Compound & Symmetry & lab value & Functional & Result \\
\hline
MgHfCo₄ & No. 216 & - & GGA-PBE & density 9.13 g/cc; energy relative to competing phases -34 meV atom⁻¹; cohesive energy per atom 4.90 eV atom⁻¹; Fermi-level density of states 1.19 per eV per atom \\
BaHgCdBi2 & Pnma & - & r²SCAN & average volume per atom 33.6 Å³ per atom \\
indium oxyfluoride & No. 57 & InOF (Fddd): volume = 12.48 Å³/atom (diffraction) & r²SCAN & average volume per atom 12.6 Å³ per atom \\
RbV₂HSe₂ & No. 123 & - & HSE & magnetic moment 0.00 μB/atom \\